Simulation summary

Calculations on FePd (P63/mmc, #194) with MACE-MPA-0 (machine-learned potential) yield a volume of 14.1 Å³ per atom.
Calculations on WAl12 (Im-3) with AM05 yield a density of states within about 0.4 eV of the Fermi level of 0.315 states/eV per atom.
Calculations on ZrS (P4/nmm) (-1% biaxial strain in the (100) plane) with r2SCAN yield a volume of 17.8 Å³ per atom. When unstrained ZrS (P4/nmm) is measured, the volume is 19.88 Å³/atom (diffraction).
With PBEsol, we obtain for HfTi2V2N5 (Immm) (+3% shear strain between [100] and [001]) a mean distance to the nearest neighbour of 2.054 Å, a shortest distance from N to its first shell of neighbours of 2.026 Å and a longest distance from N to its first shell of neighbours of 2.241 Å.